Calculated properties

| Formula | Space group | Method | Remark | Result | lab value |
|---|---|---|---|---|---|
| Pb(BF4)Cl | Pmn21 | HSE06 hybrid DFT | - | calculated min. direct gap 5.77 eV | - |
| Mg$_5$ZnO$_6$ | C2/m, #12 | HSE06 hybrid DFT | - | calculated min. direct gap 5.89 eV | - |
| Li3DyP2 | P-3m1 | r2SCAN meta-GGA | 4f levels left out | calculated min. direct gap 1.43 eV | - |
| BaZn$_7$O$_8$ | P3m1, #156 | HSE06 hybrid DFT | - | calculated min. direct gap 2.63 eV; calculated fundamental gap including spin–orbit effects 2.50 eV; mass per unit volume 5.68 g cm⁻³; energy relative to the most stable decomposition products 103 meV/atom | - |
| PbMn4O8 | C2/m | r²SCAN+U | - | calculated min. direct gap 1.23 eV | - |
| Sb$_4$Se$_3$S$_3$ | Pmc2$_1$, #26 | HSE06+D3 | - | calculated min. direct gap 1.47 eV; calculated fundamental gap including spin–orbit effects 1.34 eV; mass per unit volume 5.66 g cm⁻³; energy relative to the most stable decomposition products 5 meV/atom | Sb4Se3S3 (alloy, Pnma): band gap 1.33 eV (nanostructure, optical absorption) |
| Nd$_3$TaO$_7$ | Cmcm, #63 | HSE06 hybrid DFT | 4f levels left out | calculated min. direct gap 5.07 eV | - |
| SrZnSnSe$_4$ | Fdd2, #43 | HSE06 hybrid DFT | - | calculated min. direct gap 2.57 eV; calculated fundamental gap including spin–orbit effects 2.48 eV | SrZnSnSe4 (orthorhombic): band gap 2.14 eV |